DFT results

LaIrGe3 in I4mm, (100) surface, 8.9 Å film
functional: r2SCAN
remark: doubtful: it includes the strain energy of another functional's geometry
E_surf: 1.08 J m-2

Al₂GaN₃ in Cm
functional: PBEsol
unit cell dimension a: 16.28 angstrom
b: 3.135 angstrom
lattice parameter c: 5.061 angstrom
density ρ: 4.260 g/cm³
mean nearest-neighbor separation: 1.900 angstrom
interaxial angle β in the conventional cell: 90.03 °

MoTe₂ in P2₁/m, two-dimensional structure, 1 layer
functional: LDA
vacuum work function: 4.62 eV
lab value: MoTe2 (1T' (monoclinic), P21/m): work function 4.5 eV (film, UPS)

GeSi₃TiZr in C2
functional: PBEsol
closest atom–atom distance: 2.595 angstrom

A15 Mo3Os in Pm-3n
functional: PBEsol
density of electronic states g(E) within roughly 0.4 eV on either side of the Fermi level: 0.956 states/eV per atom

C₃NbTaTi in I4mm, (1 1 0) slab, 8.9 Å film
functional: PBE
density of electronic states g(E) within roughly 0.2 eV on either side of the Fermi level: 0.257 states/eV per atom

CN₂Ti₃ in P3̄m1, neutral B interstitial, 24-atom cell, from the pure elements
functional: LDA
remark: doubtful: it includes the strain energy of another functional's geometry
ΔEf: 2.55 eV

Mo3CrN4 in P-6m2, W substituting for Mo (site 2 of 2), 1 in 12
functional: PBE
remark: doubtful
unit cell dimension a: 2.818 angstrom
lattice parameter c: 11.19 angstrom
mean distance between the dopant and its 6 nearest neighbours: 2.187 angstrom
per-atom volume change ΔV/V0: 0.139 %

lonsdaleite (C) in P6₃/mmc, (0001) slab, 6.2 Å film, hydrogen-capped
functional: HSE06@PBE
calculated band gap: 3.37 eV
lab value: bulk C (phase not stated): band gap 5.48 eV (0 K, indirect)

1T-SnSe2 in P-3m1, sheet, 2 layers
functional: HSE06
E_vac − E_CBM: 5.16 eV
lab value: SnSe2 (P-3m1): electron affinity 5.18 eV (n-type)

MgCdZnO3 in P3m1, neutral O vacancy (next to 3 Cd and 3 Zn), 24-atom cell, from the pure elements
functional: MACE-MPA-0+D3(BJ) (machine-learned potential)
ΔEf: 3.88 eV

O₄TaY in I4̄m2
functional: r2SCAN
unit cell dimension a: 3.994 angstrom
lattice parameter c: 11.10 angstrom

AlFe₂Mn in I4/mmm, substitutional Cr on the Mn site, 1 in 8
functional: PBEsol
remark: doubtful: the moment doesn't fit the electron count, so bands are partly filled on this k-mesh
net magnetic moment of the simulation cell (spin only): 2.337 Bohr magnetons
largest on-site spin moment: 2.233 Bohr magnetons

AlCu₃In₂O₆ in C2/m, (1 0 0) slab, 7.0 Å film
functional: revPBE+D3(BJ)
remark: doubtful: it includes the strain energy of another functional's geometry
E_surf: 2.04 J m-2

CuC2N2S2 in P-1
functional: PBE+D3(BJ)
remark: not the ground state
unit cell dimension a: 3.869 angstrom
b: 5.456 angstrom
lattice parameter c: 6.018 angstrom
density ρ: 2.514 g/cm³
mean nearest-neighbor separation: 1.406 angstrom
average interlayer spacing: 5.922 angstrom
lab value: a = 3.916, b = 5.656, c = 6.068 Å (triclinic chain structure, 295 K, synchrotron powder XRD, on the paper's own axes), density 2.356 g/cm³

HfNTi in Cmmm, (0 1 0) slab, 3.7 Å film
functional: r2SCAN
density of electronic states g(E) within roughly 0.2 eV on either side of the Fermi level: 0.976 states/eV per atom

Sn3S5Se in R3, sheet, 3 layers
functional: PBE
remark: doubtful
E_vac − E_CBM: 5.42 eV

MgPbSe₂ in R3̄m, substitutional Sb on the Mg site, 1 in 7
functional: LDA
remark: doubtful: it includes the strain energy of another functional's geometry
substitutional energy: 2.92 eV

HfSi₂Ti in Pmn2₁, (1 0 0) slab, 3.7 Å film
functional: PBEsol
E_surf: 2.17 J m-2

cubic H₂Lu, (1 1 1) slab, 8.7 Å film
functional: PET-OMat-S (machine-learned potential)
E_surf: 0.87 J m-2

InN₂Sc in Pmmn
functional: PBE
transverse wave speed cT in a polycrystalline solid: 4.056 km s⁻¹
Debye temperature derived from elastic moduli: 581.1 K

KHS in P21/m
functional: r2SCAN
remark: doubtful: it includes the strain energy of another functional's geometry
ΔEf: -0.91 eV atom⁻¹
lab value: KHS (R-3m): formation enthalpy -264.3 kJ/mol (298.15 K)

B20 NiSi in P2₁3, (0 0 1) slab, 11.2 Å film
functional: PBE
remark: doubtful: it includes the strain energy of another functional's geometry
E_surf: 0.89 J m-2

GaIn₃N₄ in Cm
functional: PBEsol
unit cell dimension a: 12.67 angstrom
b: 3.442 angstrom
lattice parameter c: 5.980 angstrom
density ρ: 6.776 g/cm³
mean nearest-neighbor separation: 2.049 angstrom
interaxial angle β in the conventional cell: 117.9 °